Simulation summary

crystal, symmetry, system, theory, remark, result, measured
CrSe, #194, -, PBEsol, -, density of states within about 0.4 eV of the Fermi energy 0.701 states/eV per atom; spin polarisation near the Fermi level 30.90 %; maximum phonon frequency at Γ (simulation cell) 251.1 cm-1; maximum atom-resolved spin moment 3.114 μB, "ordered moment = 2.9 μB (powder, for Cr, in the basal plane, neutron diffraction)"
K₂Pt₃Te₄, #69, -, PBEsol, doubtful, average ε∞ 11.16; static refractive index n(0) averaged over directions 3.341, -
ordered Mg₀.₂₅Cd₁.₇₅C, #215, -, MACE-MPA-0 (machine-learned potential), -, maximum phonon frequency at Γ (simulation cell) 297.3 cm-1, -
RbBiTe₂, #166, -, PET-OMat-S (machine-learned potential), -, shear modulus (VRH average) 14.33 GPa; Young's modulus (Voigt–Reuss–Hill average) 35.91 GPa; single-crystal elastic constant C11 45.73 GPa; single-crystal elastic constant C12 11.80 GPa; single-crystal elastic constant C13 15.99 GPa; single-crystal elastic constant C33 38.79 GPa, -
SrZrF₆, #225, -, r2SCAN0, -, calculated minimum vertical band gap 10.63 eV, -
ordered In₀.₈Al₀.₂P₀.₂As₀.₈, #160, -1% uniaxial strain along [11-20], PBEsol, -, strain energy 0.677 meV atom⁻¹; axial stress under uniaxial loading (tensile positive) -0.821 GPa, -
Nb₂V₃Fe, #166, "+3% biaxial strain in the (0001) plane, other dimensions held", MS1, -, calculated band gap Eg 0.00 eV, -
BiSbSeTe₂, #10, -, vdW-DF3-opt1, -, excess enthalpy over a mechanical mixture of R-3m Sb₂SeTe₂ and R-3m Bi₂SeTe₂ 1.889 meV atom⁻¹, -
Ga2Al2As3Sb, C2, -, SG4, without LO-TO splitting, highest phonon wavenumber at q = 0 (without LO–TO splitting) 351 cm-1, -
cadmium dolomite (Cd₀.₅Mg₀.₅CO₃), -, -, PBEsol, -, enthalpy of formation -1.78 eV per atom, -
SiBr4, I-42m, at 2 GPa, HSE06+D3, without LO-TO splitting, highest phonon wavenumber at q = 0 (without LO–TO splitting) 487 cm-1, -
Al2CO, R-3m, -, LDA, -, calculated minimum vertical band gap 0.818 eV, -
MoSi2-type Au2Al, I4/mmm, +0.5% biaxial strain in the (001) plane, MACE-MPA-0 (machine-learned potential), without LO-TO splitting, highest phonon wavenumber at q = 0 (without LO–TO splitting) 173 cm-1, -
RbRhS₂, #166, -, PBEsol, doubtful: two programs disagree under PBEsol, CBM effective mass 0.35 m0, -
PtPd2Ga, P4/mmm, -, PBEsol, -, density of states within about 0.2 eV of the Fermi energy 0.863 states/eV per atom; mean magnitude of the group velocity on the Fermi surface 3.349 10⁵ m/s; shear modulus (VRH average) 64.47 GPa; Young's modulus (Voigt–Reuss–Hill average) 175.4 GPa; single-crystal elastic constant C11 259.8 GPa; single-crystal elastic constant C12 180.7 GPa, -
wurtzite-derived Zn₃MoN₄, -, -2% biaxial strain in the (001) plane, PBEsol, -, calculated band gap Eg 2.09 eV, -
MoGe, Pm-3m, on the lattice of MoSi, PBEsol, -, density of states within about 0.2 eV of the Fermi energy 1.152 states/eV per atom, -
CuBiIn₄, #123, -, optPBE-vdW, -, atomic volume 28.2 Å^3/atom, -
CoPtSe₄, #10, -, r2SCAN, -, calculated band gap Eg 0.00 eV, -
SrZn, Cmcm, -, r2SCAN, -, atomic volume 31.3 Å^3/atom, -
BaSr₂InO, #123, -, SOGGA, -, lowest Γ-point phonon frequency excluding acoustic modes (imaginary reported as negative) 65.98 cm-1, -
V₄N₃, #139, -, optB88-vdW, -, atomic volume 9.6 Å^3/atom, -
Al₆PAs₅, #115, -, r2SCAN, -, CBM effective mass 0.31 m0, -
YWN₃, #161, at 10 GPa, HSE06, -, calculated band gap Eg 2.47 eV, -
Mn₂P, #129, -, PET-OMat-S (machine-learned potential), not the ground state, enthalpy of formation -0.49 eV per atom, -
KAgH₃, #139, -, r2SCAN, doubtful, CBM effective mass 0.14 m0, -
SrMgIrGa, #160, -, r2SCAN, -, ρλ along the c-axis 60.07 10⁻¹⁶ Ω m², -
YRh2PtB, P4/mmm, on the lattice of LaRh2PtB, r2SCAN, doubtful, electron-phonon resistivity at 300 K 18.1 micro-ohm cm, -
Ga4C2SSe, I-4, -, PBEsol, -, ε(0) 13.7, -
wurtzite CdO, -, -, HSE06, -, atomic volume 16.3 Å^3/atom, CdO (Fm-3m): volume = 12.94 Å³/atom (diffraction)
ordered Zn₀.₅Hg₀.₅Se₀.₅S₀.₂₅Te₀.₂₅, #6, -, r2SCAN+D4, doubtful: it includes the strain energy of another functional's geometry, excess enthalpy over a mechanical mixture of Pm Hg₄Se₂STe and Pm Zn₄Se₂STe 7.990 meV atom⁻¹, -
YAlCO, #166, -, r2SCAN, -, hole effective mass (harmonic mean over directions) 0.407 m0, -